First-principles data

1. K2BaSnI6 in R3, #146, under uniaxial strain of +0.8% in the [11-20] direction: r²SCAN lowest zone-center optical phonon frequency (negative if imaginary) 28.56 cm-1
2. Ba2NiZn in R3m, #160: r²SCAN lowest zone-center optical phonon frequency (negative if imaginary) 35.55 cm-1
3. CaCoPtO6 in P312, on the lattice of CaIrPtO6: r²SCAN lowest zone-center optical phonon frequency (negative if imaginary) 138.7 cm-1
4. LiSrP in P-6m2, #187: GGA-PBEsol lowest zone-center optical phonon frequency (negative if imaginary) 126.8 cm-1
5. Cu3TaS3Te in R3m, #160, shear strain of +2.25% between the [0001] and [1-100] directions: GGA-PBEsol lowest zone-center optical phonon frequency (negative if imaginary) 79.46 cm-1
6. TaPd2Pt in P4/mmm, #123: MACE-MPA-0 (machine-learned potential) lowest zone-center optical phonon frequency (negative if imaginary) 84.92 cm-1
7. MgPb2Zn2S5 in R3m, #160: PET-OMat-S (machine-learned potential) lowest zone-center optical phonon frequency (negative if imaginary) -32.06 cm-1
8. Ca3AuN in Pm-3m, #221: PET-MAD-S 1.6 (machine-learned potential) lowest zone-center optical phonon frequency (negative if imaginary) 69.06 cm-1
9. RbFeF6 in R-3m: MACE-MPA-0 (machine-learned potential) (remark: doubtful: it relaxed to a cell whose proportions differ from the given one's by over 8%) lowest zone-center optical phonon frequency (negative if imaginary) 22.28 cm-1
10. Zn6S5Te in Cm, -1% uniaxial strain along [010]: r²SCAN lowest zone-center optical phonon frequency (negative if imaginary) 48.25 cm-1
11. NaRuF6 in R-3, #148, -1% equibiaxial strain in (0001): GGA-PBEsol (remark: doubtful: it relaxed to a cell whose proportions differ from the given one's by over 8%) lowest zone-center optical phonon frequency (negative if imaginary) 46.03 cm-1
12. ordered In0.4Al0.6As in Imm2, #44: r²SCAN lowest zone-center optical phonon frequency (negative if imaginary) 52.83 cm-1, orientation-averaged phonon thermal conductivity at 300 K 20.10 W/(m·K), lattice thermal conductivity (κ_xx + κ_yy + κ_zz)/3 at 300 K with one isotope per element 20.14 W/(m·K)
13. wurtz-stannite Cu2ZnSiS4, -0.75% equibiaxial strain in (001): GGA-PBEsol lowest zone-center optical phonon frequency (negative if imaginary) 63.05 cm-1, mean electronic dielectric constant ε_∞ 7.712, n_avg (long-wavelength limit, mean over directions) 2.777
14. ordered Ba2Sn0.5Si0.5S4 in Pm, #6: r²SCAN lowest zone-center optical phonon frequency (negative if imaginary) 36.97 cm-1, mean electronic dielectric constant ε_∞ 4.494, n_avg (long-wavelength limit, mean over directions) 2.120
15. Ni8B3C in P422, #89: GGA-PBEsol lowest zone-center optical phonon frequency (negative if imaginary) -30.03 cm-1
16. HfGe3O8 in P2/m, #10: r²SCAN lowest zone-center optical phonon frequency (negative if imaginary) 113.9 cm-1, orientation-averaged phonon thermal conductivity at 300 K 20.96 W/(m·K), lattice thermal conductivity (κ_xx + κ_yy + κ_zz)/3 at 300 K with one isotope per element 21.39 W/(m·K)
17. ZrSHCl in R3m, +1.2% uniaxial strain along [1-100]: r²SCAN+D3(BJ) lowest zone-center optical phonon frequency (negative if imaginary) 182.8 cm-1
18. Sc3CoNi2 in P4/mmm, #123: GGA-PBEsol lowest zone-center optical phonon frequency (negative if imaginary) 102.1 cm-1
19. Ti in P6/mmm, #191, under uniaxial strain of +2.4% in the [1-100] direction: PET-MAD-S 1.6 (machine-learned potential) lowest zone-center optical phonon frequency (negative if imaginary) 147.1 cm-1
20. V3Cr5 in P4/mmm, #123: GGA-PBEsol lowest zone-center optical phonon frequency (negative if imaginary) 85.04 cm-1
21. LaYTl2S4 in P2/m, #10: r²SCAN lowest zone-center optical phonon frequency (negative if imaginary) 29.65 cm-1, mean electronic dielectric constant ε_∞ 6.397, n_avg (long-wavelength limit, mean over directions) 2.529
22. ordered In0.75Ga0.25Se0.75S0.25 in R3m, #160: PET-OMat-S+D3(BJ) (machine-learned potential) lowest zone-center optical phonon frequency (negative if imaginary) 18.30 cm-1
23. Au2CuAl3 in P-3m1: GGA-PBEsol lowest zone-center optical phonon frequency (negative if imaginary) 13.19 cm-1
24. ordered Sr0.25Ba0.75S in R-3m, #166, lattice fixed to that of SrPb3S4: r²SCAN lowest zone-center optical phonon frequency (negative if imaginary) 73.95 cm-1, mean electronic dielectric constant ε_∞ 4.811, n_avg (long-wavelength limit, mean over directions) 2.193, optical anisotropy Δn (n_e − n_o) 0.005
25. ordered In0.75Ga0.25P0.75As0.25 in Pm, #6, -2.25% (001) biaxial strain, out-of-plane dimension fixed: HSE lowest zone-center optical phonon frequency (negative if imaginary) 56.10 cm-1
26. ordered Ta0.75Nb0.25CoGe in P-43m, #215, under uniaxial strain of +0.5% in the [110] direction: MACE-MPA-0+D3(BJ) (machine-learned potential) lowest zone-center optical phonon frequency (negative if imaginary) 101.6 cm-1
27. CdGaSn2 in P4/mmm, #123: PET-MAD-S 1.6 (machine-learned potential) lowest zone-center optical phonon frequency (negative if imaginary) 20.34 cm-1
28. ordered BeCdS0.5Te1.5 in P-4m2, #115: r²SCAN lowest zone-center optical phonon frequency (negative if imaginary) 26.64 cm-1, mean electronic dielectric constant ε_∞ 7.077, n_avg (long-wavelength limit, mean over directions) 2.660
29. ordered In0.25Ga0.75P0.25As0.75 in R3m, #160, under uniaxial strain of +3% in the [1-100] direction: GAM lowest zone-center optical phonon frequency (negative if imaginary) 42.26 cm-1
30. Mg2STe in R3m: GGA-PBEsol lowest zone-center optical phonon frequency (negative if imaginary) 57.67 cm-1, orientation-averaged phonon thermal conductivity at 300 K 8.940 W/(m·K), in-plane (⊥ c) lattice thermal conductivity at 300 K 10.11 W/(m·K), lattice contribution to the c-axis thermal conductivity at 300 K 6.595 W/(m·K), lattice thermal conductivity (κ_xx + κ_yy + κ_zz)/3 at 300 K with one isotope per element 9.327 W/(m·K)
31. NbW3 in Immm, #71, under 4 GPa pressure: HSE lowest zone-center optical phonon frequency (negative if imaginary) 161.5 cm-1
32. wurtzite ZnSe, +1% equibiaxial strain in (11-20): GGA-PBEsol lowest zone-center optical phonon frequency (negative if imaginary) 56.33 cm-1, orientation-averaged phonon thermal conductivity at 300 K 15.67 W/(m·K), in-plane (⊥ c) lattice thermal conductivity at 300 K 15.42 W/(m·K), lattice contribution to the c-axis thermal conductivity at 300 K 16.18 W/(m·K), lattice thermal conductivity (κ_xx + κ_yy + κ_zz)/3 at 300 K with one isotope per element 16.41 W/(m·K) [experimental value: unstrained ZnSe (F-43m): thermal conductivity = 18 W/(m K) (polycrystal, CVD), thermal conductivity = 0.19 W/(cm K) (300 K, lattice part), thermal conductivity = 19 W/(m K) (300 K)]